Benchmark for CsTbS2 (P63/mmc)

Lattice constant a. Experiment gives 4.102 Å. Calculations give 4.054 Å with DFT-PBEsol.

Lattice constant c. In the lab it is 15.989 Å. Calculations give 15.8 Å with DFT-PBEsol.